DFT results

| crystal | symmetry | system | theory | remark | result | experiment |
|---|---|---|---|---|---|---|
| C6H10O6 | C2 | at a pressure of 6 GPa | r²SCAN+D3(BJ) | - | orientationally averaged effective hole mass (harmonic average) 1.868 m_e | - |
| Al2Na2As3 | P2_1/c | under biaxial strain of +2.4% in the (010) plane | DFT (PBEsol) | - | computed energy band gap 0.98 eV | - |
| alpha-PbO2 | Pbcn | - | DFT (PBEsol) | - | volume 13.7 Å³ per atom | volume = 13.49 Å³/atom (diffraction) |
| ZrHf4N4 | I4/m | - | rVV10 | - | density of states within about 0.2 eV of the Fermi energy 0.430 states/eV per atom | - |
| RbInAs | C2/m | - | DFT-LDA | - | computed energy band gap 0.27 eV | - |
| BaIn2O4 | R-3m | - | vdW-DF2 | - | bulk modulus B 77 GPa | - |
| Sc4Ga2N3P3 | P3m1 | - | hybrid DFT (HSE06) | - | volume 18.0 Å³ per atom | - |
| Pd2USi2 | I4/mmm | - | mBEEF | - | volume 16.3 Å³ per atom | volume = 17.67 Å³/atom (diffraction) |
| C22H12Te4 | P-1 | - | DD-RSH-CAM+SOC | - | computed lowest direct bandgap 2.101 eV | - |
| Co2Sc2Mg3 | C2/m | - | vdW-DF | - | computed energy band gap 0.00 eV | - |
| Ti6Fe5Al | Immm | at 8 GPa | DFT (r2SCAN) | - | cell parameter a 4.147 Å; unit-cell parameter b 5.904 Å; lattice constant c 12.44 Å; calculated density 6.472 g/cm^3; average nearest-neighbour interatomic distance 2.514 Å; minimum distance from Fe to its nearest neighbors 2.504 Å | - |
| Bi2PdBa | Cmcm | - | DFT (PBEsol) | - | calculated density 9.129 g/cm^3; average nearest-neighbour interatomic distance 2.957 Å; cell parameter a 4.975 Å; unit-cell parameter b 19.01 Å; lattice constant c 5.091 Å; average nearest-neighbor distance at the 5-coordinate Pd site 2.772 Å | - |
| Cd4ZnSe5 | I-4 | - | hybrid DFT (HSE06) | - | cell parameter a 9.566 Å; lattice constant c 6.057 Å; calculated density 5.452 g/cm^3; average nearest-neighbour interatomic distance 2.566 Å; minimum distance from Zn to its nearest neighbors 2.480 Å; longest Zn bond length in the first coordination shell 2.480 Å | - |
| AlCu7 | I4/mmm | - | HSE12 | - | computed energy band gap 0.00 eV | - |
| CH8N4O4Te | P-1 | - | rVV10 | - | orientationally averaged effective hole mass (harmonic average) 2.772 m_e | - |
| CuNiO2 | C2/m | spins up-up-down | hybrid DFT (HSE06) | doubtful | ΔE with respect to the FM-start solution 53.95 meV per Ni atom | - |